Computed values

According to Boltzmann equation in r2SCAN+rVV10, Au3TaTe4 in P-43m (temperature: 300) has an average lattice thermal conductivity at 300 K from the Boltzmann transport equation with r2SCAN of 1.84 W/mK, a 300 K lattice thermal conductivity (LTC) in the lowest-κ direction from r2SCAN Boltzmann transport calculations of 1.84 W/mK, a ratio of largest to smallest principal lattice thermal conductivity at 300 K from the phonon Boltzmann equation at the r²SCAN level of 1.00, an average frequency-normalised phonon linewidth at 300 K (Boltzmann transport, r2SCAN) of 3.06 % and an off-diagonal share of the lattice thermal conductivity at 300 K from r2SCAN Boltzmann transport of 2.66 %.

At the r²SCAN level, NbTcSi in #189 shows a net magnetic moment μ of 0.00 Bohr magnetons per atom.

According to r2SCAN+DMFT at 600 K with no U on the anions and a fixed double counting, paramagnetic, from the conductivity under 0.5 eV, LiMn3Te4 in P-43m (double counting: fixed, bands: r2scan, kelvin: 600, wavelength: 5000) has an effective plasma frequency ω_p from the DMFT optical spectral weight below 0.5 eV of 1.85 eV.

According to HSE, AgScTe2 in P-421m has a calculated E_g of 1.02 eV.

According to r2SCANh, chalcopyrite ZnGeSb2 in #122 has a volume of 28.3 Å³/atom.

According to HSE, Ag2MgF8 in #14 has a calculated minimum direct band gap of 3.21 eV.

According to r²SCAN, TiMoSi4 in #65 has a net magnetic moment μ of 0.00 Bohr magnetons per atom.

According to r²SCAN, Ta3Ru2 in #65 has a net magnetic moment μ of 0.00 Bohr magnetons per atom.

At the GGA-PBEsol level, ScNiC2 in Amm2 shows a volume of 10.3 Å³/atom.

At the r²SCAN level, CaAl2Si2As2 in #166 shows a bulk modulus B of 73 GPa.

According to r²SCAN, Li2AcAlS4 in #121 has a bulk modulus B of 60 GPa.

According to r2SCAN+rVV10, from the Fermi surface, CuTe in Fm-3m has a mean plasma frequency of 7.81 eV.

At the HSE06+D3 level, HfBr2 (hafnium(II) bromide) in #194 shows a calculated E_g of 1.00 eV.

According to a learned potential, quasi-harmonic to first order, on a structure that the potential relaxed and DFT didn't, ScAl3Se6 in #177 has an orientationally averaged coefficient of linear thermal expansion α at 300 K from a machine-learned interatomic potential of 11.9 10⁻⁶/K, a mean linear thermal expansion coefficient from 300 to 1000 K predicted by a machine-learning potential of 12.5 10⁻⁶/K, a Grüneisen parameter γ at 300 K (MLIP) of 0.46, a (∂P/∂T)_V at 300 K from a machine-learned interatomic potential of 0.53 MPa/K, a linear thermal expansion coefficient along the a axis at 300 K from a machine-learning potential of 14.5 10⁻⁶/K and a linear thermal expansivity parallel to b at T = 300 K (machine-learned force field) of 14.5 10⁻⁶/K.

At the r²SCAN level, Gd2Y2O4TeF2 in #139 shows an enthalpy of formation of -3.73 eV per atom.

At the r²SCAN level, Sc3B3N in #164 shows a modulus of elasticity in shear of 125 GPa and a modulus of elasticity of 300 GPa.

According to r²SCAN, KOsAs in #129 has a crystal density of 5.64 g/cm3 and a cohesive energy of 4.15 eV per atom.

According to Boltzmann transport at a constant relaxation time (r2SCAN's bands fitted to HSE06's, with spin-orbit coupling), SrCdO2 in #166 (temperature: 600, bands: hse06, doping: 21) has a maximum p-type power factor at 600 K (τ = 10 fs) of 165.1 μW/(cm K²), a peak thermoelectric power factor (PF) for holes along the most favourable axis at 600 K with a constant relaxation time of 10 fs of 174.6 μW/(cm K²) and a thermoelectric power factor (PF) anisotropy ratio, best/worst axis, with hole doping optimised for the best axis (T = 600 K) of 1.2.

At the r2SCAN+rVV10 level, BeF2 in P42/nmc (temperature: 300) shows a lattice thermal conductivity along the most conductive direction at 300 K (dispersion-corrected r2SCAN) of 33.1 W/mK, a r2SCAN-BTE orientationally averaged lattice thermal conductivity at 300 K in the isotopically pure limit of 22.30 W/mK, a four-phonon contribution to the total scattering rate of heat-carrying phonons at 300 K (BTE, r2SCAN) of 13.0 %, a MFP below which phonons contribute 50% of κ_lat at 300 K (r²SCAN, BTE) of 11.6 nm, a lattice thermal conductivity along the a axis at 300 K from the Boltzmann transport equation with r2SCAN of 33.12 W/mK and a r2SCAN lattice thermal conductivity κ_L in the b direction at 300 K from the phonon Boltzmann equation of 33.12 W/mK.

According to AMSET without the carriers' screening of phonons (r2SCAN's bands fitted to HSE06's, with spin-orbit coupling), GeSbTe in #156 (temperature: 300, bands: hse06, carriers: electrons, doping: 19) has an AMSET-calculated electron mobility μ_e at 300 K of 1028 cm² V⁻¹ s⁻¹, an AMSET electron mobility along the second-best axis at 300 K of 828 cm² V⁻¹ s⁻¹, a POP share of the total electron scattering rate at 300 K (pure crystal) of 68 %, an electron POP scattering rate at 300 K (undoped crystal) of 7.7 per ps, an AMSET-calculated mobility at 300 K for an electron concentration of 10¹⁹ cm⁻³ of 871 cm² V⁻¹ s⁻¹ and an AMSET n-type conductivity at 300 K for n = 10¹⁹ cm⁻³ of 1421 S/cm.

At the Boltzmann equation in r2SCAN level, chalcopyrite zinc tin diphosphide shows an off-diagonal share of the lattice thermal conductivity at 300 K from r2SCAN Boltzmann transport of 0.00 %, a ratio of largest to smallest principal lattice thermal conductivity at 300 K from the phonon Boltzmann equation at the r²SCAN level of 1.02, a 300 K lattice thermal conductivity (LTC) in the lowest-κ direction from r2SCAN Boltzmann transport calculations of 37.85 W/mK, an average frequency-normalised phonon linewidth at 300 K (Boltzmann transport, r2SCAN) of 0.40 % and an avg. lattice thermal conductivity (LTC) at 300 K with the r2SCAN meta-GGA of 38.13 W/mK. Experimentally, it has a thermal conductivity of 4.2 W/(m K) (polycrystal, 300 K, flash thermal diffusivity).

At the r²SCAN level, the (02-21) surface plane of ferroelectric lithium metatantalate shows a γ_surf of 1.39 J/m^2.

At the r²SCAN level, rock-salt holmium monosulfide (remark: 4f moments left out) shows a net magnetic moment μ of 0.00 Bohr magnetons per atom.

At the r²SCAN level, CeTiN2 in Pmmn shows a crystal density of 6.87 g/cm3, an energy relative to competing phases of 69 meV atom⁻¹, a cohesive energy of 6.31 eV per atom and an electronic DOS g(E_F) of 0.41 per eV per atom.